* Cd2MgC3N6 (space group C2/m): DFT-PBEsol static dielectric constant ε_0 10.9
* LaBC (space group I4mm), Lu_La, substitution level 1/8: LAK (remark: doubtful: it includes the strain energy of another functional's geometry) substitution energy E_sub 0.10 eV
* AlInCO(11-20) (space group P3m1), 3.4-Å-thick slab: DFT-PBEsol electron affinity χ 4.65 eV
* zinc-blende AlP (space group F-43m): PBEsol+D3 mean atomic volume 20.2 A^3/atom
* AlGa2N3 (space group Cmc21): HSE06@PBE computed largest energy gap near the Fermi level 3.986 eV, computed HOMO-LUMO gap 3.986 eV; vs measured: AlGa2N3 (alloy, P63mc): band gap 4.09 eV (film, photoluminescence peak)
* AlGaCu2O4 (space group Pnnm): HSEsol computed lowest direct band-gap energy E_dir 3.071 eV
* Ti2CN(110) (space group P4/mmm), 10.7-Å-thick slab: DFT-PBE work function Φ 3.48 eV
* AlGaLu2O6 (space group C2/m): PBE+D3 heat of formation -2.93 eV atom⁻¹
* InBiAsSb(11-20) (space group R3m), 8.2-Å-thick slab: DFT-PBEsol work function Φ 4.07 eV
* ordered Zr0.25Ti0.75N (space group Pm-3m), Va_Ti^{0}, supercell size: 32 atoms: DFT (r2SCAN) electronic density of states near the Fermi level (within about 0.4 eV) 0.410 states/eV per atom
* GaAlBi2O6 (space group R3): PBE+D3(BJ) m_e* 0.52 m₀
* Li2AlInTe4 (space group I-4): MACE-MPA-0 (machine-learned potential) shear sound speed (polycrystalline) 1.706 km s⁻¹, Debye temperature derived from elastic moduli 178.7 K
* NbSSe (space group P3m1), sheet, 1 layer: PBE+D3(BJ) electronic density of states near the Fermi level (within about 0.2 eV) 0.678 states/eV per atom
* WC-type NbN: DFT-PBE (remark: doubtful: it includes the strain energy of another functional's geometry) heat of formation -1.23 eV atom⁻¹; vs measured: NbN (phase not stated): formation enthalpy -56.2 kcal/mol (298 K)
* ZrHfSnBaO6 (space group Fmm2): DFT-PBE mean atomic volume 14.9 A^3/atom
* SnSi5C6 (space group P3m1): PBE+D3(BJ) computed largest energy gap near the Fermi level 0.727 eV, computed HOMO-LUMO gap 0.727 eV